At the rigid-ion Morse (force field) level, kyanite (Al₂SiO₅) ((100) plane strained biaxially by -3.6%) shows a strain energy per atom of 32.03 meV atom⁻¹ and an average in-plane stress (tensile positive) of -16.25 GPa.

At the HLE17 level, Ca2RhO4 (I4/mmm) shows a R(589 nm) of 19.82 %, a refractive index n (λ = 589 nm) of 2.269, an extinction coefficient at 589 nm of 0.796, a refractive index n (λ = 193 nm) of 1.750 and an extinction coefficient at 193 nm of 0.955.

Experiment gives V2AlC (MAX phase, P63/mmc) a band gap of 0 eV (a metal, no gap). At the PBEsol+DMFT level, V₂AlC (R3̄m, No. 166) shows a calculated bandgap energy of 0.00 eV.

When unstrained GeS (orthorhombic layered, Pnma) is measured, the hole mass is 1.59 m_e (along b, 77 K, ARPES). At the rev-vdW-DF2 level, orthorhombic GeS (Pnma) (+5.4% shear strain between [100] and [010]) (remark: doubtful) shows a mh* (harmonic average over directions) of 0.450 m0.

At the SevenNet-l3i5 (machine-learned potential) level, Sn₃CuAu₂ (R3̄c, No. 167) (remark: without LO-TO splitting) shows an ω_max(Γ) of 167 cm-1.

According to r²SCAN, Ta3Cr2Mo4 (P-3m1) has a lattice parameter a of 4.448 angstrom, a c-axis lattice parameter of 8.115 angstrom, a D_calc of 12.31 g cm⁻³, an average distance from each atom to its closest neighbor of 2.667 angstrom, a shortest bond length from Ta to its first coordination sphere of 2.684 angstrom and a maximum distance from Ta to its first-shell neighbors of 2.782 angstrom.

According to rVV10, C20H28I2O4 (P21/c) has a D_calc of 1.805 g cm⁻³, an average distance from each atom to its closest neighbor of 1.210 angstrom, a b of 14.43 angstrom, an interaxial angle β in the conventional cell of 106.4 ° and an average first-shell bond length around the I site of 2.128 angstrom.

At the rSCAN level, CrB-type YSi shows a DOS near EF (about ±0.2 eV) of 0.486 states/eV per atom and a mean carrier speed at the Fermi energy of 4.672 10⁵ m/s.

At the r²SCAN+D3(BJ) level, NbWMo₂Se₈ (Imm2, No. 44) shows an enthalpy of formation of -0.77 eV atom⁻¹.

At the rev-vdW-DF2 level, Pb2CaB6O12 (R-3) shows a calculated lowest direct bandgap of 4.303 eV.

According to r²SCAN, PbVS₃ (Cmc2₁, No. 36) (at the lattice parameters of BaVS₃) has a DOS near EF (about ±0.2 eV) of 0.191 states/eV per atom, a degree of spin polarisation around EF of 85.29 % and a maximum local spin moment of 1.085 μB.

According to PBEsol+DMFT, Ni8FeCo (Cmmm) has a largest screened d-shell local moment in the paramagnetic phase of 2.406 μB and a largest instantaneous d-shell magnetic moment of 2.688 μB.